PBEsol predicts that Li$_6$SbAs(10-10) surface in R-3m (slab thickness = 5.2 Å) has a calculated band gap of 0.0 eV.
PBE+D3(BJ) predicts that a two-dimensional structure of 2H-LaBr$_2$ (2L) has a calculated band gap of 0.0 eV.
As measured, bulk CuAlTe2 (chalcopyrite, I-42d) has a band gap of 2.06 eV (300 K). PBEsol gives a (11-20) slab of copper aluminum telluride CuAlTe$_2$ in R-3m (slab thickness = 4.0 Å) a calculated band gap of 1.9 eV.
PBE+D3(BJ) predicts that a sheet of WSeTe in P-3m1 (3 layers) has a calculated band gap of 0.7 eV.
HSE06 gives the (010) surface of TaNbN2 in Imm2 (7.2 Å film) a calculated band gap of 0.0 eV.
HSE06@PBE predicts that a sheet of In4Te2SeS in Pm (1 layer) has a calculated band gap of 1.6 eV.
Experimentally, ZnO (P63mc) has a band gap of 3.4 eV (0 K). PBEsol gives rock-salt ZnO in Fm-3m a calculated band gap of 0.9 eV.
PBEsol gives In$_2$Al$_2$BAs$_5$(010) surface in Cm (slab thickness = 7.9 Å) a calculated band gap of 0.8 eV.
In experiments on Mo0.25W0.75S2 (alloy, P63/mmc), the band gap is 2.27 eV (1 layer, 300 K, scanning tunnelling spectroscopy). HSE06 gives the tungsten molybdenum sulfide W$_3$MoS$_8$ in Cm a calculated band gap of 1.5 eV.
HSE06@PBE predicts that Mo4S3TeSe4 in Pm has a calculated band gap of 1.2 eV.
r2SCAN predicts that SnW3O8 in Immm has a calculated band gap of 0.0 eV.
PBEsol gives MgGePAs(11-20) surface in R3m (slab thickness = 6.0 Å) a calculated band gap of 0.0 eV.
As measured, bulk LaNiBN (P4/nmm) has a band gap of 0 eV (a metal, no gap). PBEsol predicts that LaNiBN(001) surface in P4/nmm (slab thickness = 22.1 Å) has a calculated band gap of 0.0 eV.
HSE06@PBE predicts that the sodium lithium niobium oxide NaLiNb$_2$O$_6$ in R3 has a calculated band gap of 5.1 eV.
Experimentally, LiZnP (F-43m) has a band gap of 2.04 eV (optical measurement at room temperature). HSE06@PBE predicts that half-Heusler LiZnP has a calculated band gap of 1.9 eV.
HSE06@PBE gives the tin platinum sulfide SnPtS$_4$ in P2/m a calculated band gap of 1.3 eV.
HSE06@PBE gives a two-dimensional structure of lead mercury telluride PbHgTe$_2$ in R3m (thickness 1 layer) a calculated band gap of 1.1 eV.
revTPSS predicts that CdHgIn$_2$Al$_2$O$_8$ in Pm has a calculated band gap of 0.5 eV.
PBE gives Y$_2$In$_2$Ga$_3$AlN$_8$ in Pm a calculated band gap of 0.9 eV.
PBE gives WSiC$_2$(11-20) surface in P6$_3$mc (slab thickness = 6.2 Å) a calculated band gap of 0.0 eV.
Measurements on bulk Ba2YTaO6 (Fm-3m) find a band gap of 4.6 eV (powder, diffuse reflectance). r2SCAN predicts that cubic double perovskite Ba$_2$YTaO$_6$(110) surface (slab thickness = 6.0 Å) has a calculated band gap of 2.7 eV.
PBE gives InBP$_2$(11-20) surface in R3m (slab thickness = 3.6 Å) a calculated band gap of 1.2 eV.
HSEsol predicts that a (100) slab of yttrium scandium indium nitride YSc$_2$InN$_4$ in I4/mmm (slab thickness = 7.0 Å) has a calculated band gap of 1.9 eV.
When bulk TiN (rock-salt (B1), Fm-3m) is measured, the band gap is 0 eV (a metal, no gap). LDA predicts that rock-salt TiN(001) surface (slab thickness = 4.2 Å) has a calculated band gap of 0.0 eV.